LDA run on GaP (space group R-3m, no. 166) finished: calculated max. energy gap near E_F = 0.655 eV, calculated energy gap between occupied and unoccupied states = 0.655 eV; vs experiment: GaP (zincblende, F-43m): band gap = 2.27 eV (300 K)
GFN1-xTB (tight binding) run on InAlP2 (space group Cm) finished: average volume per atom = 23.7 Å^3/atom
HSE06@PBE run on α-GeS, 2D slab, layer number N = 1 finished: IP = 5.32 eV; vs experiment: GeS (orthorhombic layered, Pnma): ionisation energy = 5.74 eV (XPS)
PBEsol run on hcp Ni(0001), 16.1 Å thin film finished: E_surf = 2.24 J m-2; vs experiment: Ni (Fm-3m): mean surface energy = 2.28 J/m²
PBEsol run on CrTaO4(110) (space group I41md, no. 109), 4.7 Å thin film finished: CBM depth below vacuum = 5.03 eV
LDA run on TaW(010) (space group Imma, no. 74), 9.1 Å thin film finished: calculated electronic band gap = 0.00 eV
BLYP+D3 run on LaAgZnAs2 (space group P3m1, no. 156), Au on the Ag site, 1/6 substitution (remark: doubtful: it includes the strain energy of another functional's geometry) finished: substitutional energy = 0.30 eV
PBEsol run on Mg2Ni3P (space group R-3m, no. 166), neutral P-site vacancy, 24-site supercell, all Δμ = 0 relative to the elemental phases (remark: doubtful: it includes the strain energy of another functional's geometry) finished: formation energy E_f = 3.38 eV
PET-OMat-S (machine-learned potential) run on Si8CGe7 (space group P1, no. 1), neutral Si-site vacancy (site 4 of 4), 32-site supercell, all Δμ = 0 relative to the elemental phases finished: formation energy E_f = 2.21 eV
r2SCAN run on C40 NbSi2(0001), 4.4 Å thin film finished: E_surf = 2.24 J m-2
PET-OMAD-S (machine-learned potential) run on HfMoSi (space group Pnma), (001) surface, 8.1 Å film finished: E_surf = 2.58 J m-2
PBEsol run on hcp Au(0001), 7.3 Å thin film finished: density of states N(E) averaged over approximately E_F ± 0.2 eV = 0.323 states/eV per atom
r2SCAN run on SbAsO4, 2D slab finished: CBM depth below vacuum = 2.72 eV
WC run on Rh3Si2(0001) (space group P-3m1, no. 164), 10.1 Å thin film (remark: doubtful: it includes the strain energy of another functional's geometry) finished: E_surf = 1.93 J m-2
PBE run on WC-type NbN(11-20), 8.9 Å thin film finished: work function Φ = 4.07 eV; vs experiment: NbN (phase not stated): work function = 3.92 eV
PBEsol run on Si3CGe2 (space group Imm2, no. 44), P on the Ge site, 25% P doping finished: density of states N(E) averaged over approximately E_F ± 0.4 eV = 0.152 states/eV per atom
LDA run on PbZnSSe(11-20) (space group P3m1, no. 156), 5.9 Å thin film (remark: doubtful: the cells may differ in a second way, such as a distortion that only some of them made, so their differences needn't come from the stated change) finished: average nearest-neighbor distance = 2.376 Å, film thickness (nucleus to nucleus) = 5.079 Å, shortest interatomic contact = 2.177 Å
LDA run on TiTaCoAl3 (space group Amm2, no. 38) finished: density of states N(E) averaged over approximately E_F ± 0.2 eV = 0.455 states/eV per atom
revPBE run on NaCl-type ScBi(110), 10.5 Å thin film finished: work function Φ = 3.68 eV
CHGNet 0.3.0 (machine-learned potential) run on V2CB (space group P4/mmm, no. 123) finished: average volume per atom = 9.4 Å^3/atom
PBEsol run on Mg2Pd3O8 (space group P63mc), Au substituting for Pd, 1 in 6 (remark: doubtful) finished: M_tot per cell = 0.376 μ_B, maximum atom-resolved spin moment = 0.120 μ_B
r2SCAN run on TiPtSe2Te2 (space group P-3m1, no. 164) finished: density of states N(E) averaged over approximately E_F ± 0.4 eV = 0.470 states/eV per atom, electron spin polarization in an energy window around E_F = 38.96 %, maximum atom-resolved spin moment = 0.317 μ_B
r2SCAN+rVV10 run on HfZrO4 (space group P-4m2, no. 115), neutral Zr-site vacancy, 24-atom supercell finished: calculated max. energy gap near E_F = 3.028 eV, calculated energy gap between occupied and unoccupied states = 0.845 eV
AM05 run on lacunar spinel Mo4GaS8 (space group F-43m, no. 216) finished: magnetic moment per atom = 0.00 μB/atom